Calculated properties

We ran PET-MAD scaled to r²SCAN, in a cluster expansion on structures that the potential relaxed and DFT didn't on chalcopyrite MgSnAs2 (I-42d) (pair: Mg Sn) and found that its DFT-scaled disordering temperature from a machine-learning potential's cluster expansion is 1450 K, its T for full site disorder (MLIP-based CE, DFT-scaled) is 1490 K, its antisite fraction at 1000 K (MLIP cluster expansion scaled to DFT) is 0.0 % and its E_ord (MLIP-CE, scaled to DFT) is 84 meV atom⁻¹.
When BaAg2SiTe4 (I-42m) is calculated with r²SCAN+rVV10, the V/N is 31 Å³ per atom.
When orthorhombic TeF6 is calculated with r²SCAN+rVV10, the heat of formation is -2.2 eV per atom.
When the (111) surface of Cu3AsO4 (I-42m) is calculated with DFT (r2SCAN) (remark: perhaps lowered by a distortion), the surface formation energy is 0.1 J/m2.
We ran DFT (r2SCAN) on BaLa4Ag5 (P4/mmm) and found that its V/N is 29 Å³ per atom.
We ran DFT (r2SCAN) on Y3Cu2Ga (P-3m1) and found that its bulk modulus B is 73 GPa.
When alpha-B2O3 is calculated with DFT (r2SCAN), the V/N is 9 Å³ per atom. In the lab, it shows a volume of 9.05 Å³/atom (diffraction).
We ran PBEsol+DMFT at 600 K with a fixed double counting on Tc2FeSi (Fm-3m) and found that its magnetic-ion share of the DMFT DOS at the gap edge where that share is smaller (0 if gapless or if a wide band sets the gap) is 0.00 % and its site-averaged persistent magnetic moment μ_Fe in DMFT is 2.23 μB.
We ran DFT (r2SCAN) on a (111)-oriented surface of half-Heusler ZrPdPb (F-43m) and found that its surface formation energy is 1.6 J/m2.
When Mn8Ge (I4/mmm) (double counting: fixed, bands: r2scan, kelvin: 600) is calculated with r²SCAN+DMFT at 600 K with a fixed double counting, the magnetic-ion share of the DMFT DOS at the gap edge where that share is smaller (0 if gapless or if a wide band sets the gap) is 0.00 % and the site-averaged persistent magnetic moment μ_Mn in DMFT is 3.05 μB.
We ran r²SCAN+rVV10 on chalcopyrite CuGaSe2 and found that its ρ_calc is 5.62 g/cm^3, its signed distance to the hull of all other phases (positive above) is -39 meV atom⁻¹ and its cohesion energy is 3.70 eV per atom. Experimentally, it has a density of 5.57 g/cm³ (chalcopyrite, X-ray density, X-ray diffraction) and a cohesive energy of 3.456 eV per atom (mass spectrometry).
We ran DFT (r2SCAN) on Ta3W13 (Amm2) and found that its V/N is 16 Å³ per atom.
When RbNaS (P4/nmm) is calculated with hybrid DFT (HSE06), the theoretical smallest valence-to-conduction band separation at the same k-point is 3.55 eV.
We ran r²SCAN+rVV10 on ClF5 (Cmc21) and found that its ρ_calc is 2.70 g/cm^3, its signed distance to the hull of all other phases (positive above) is -203 meV atom⁻¹ and its cohesion energy is 1.68 eV per atom.
When a (110)-oriented surface of Ti6PtGa (Pm-3) is calculated with DFT (r2SCAN), the work function φ is 3.3 eV.
When CaInI3 (Cmcm) is calculated with r²SCAN+rVV10, the V/N is 39 Å³ per atom.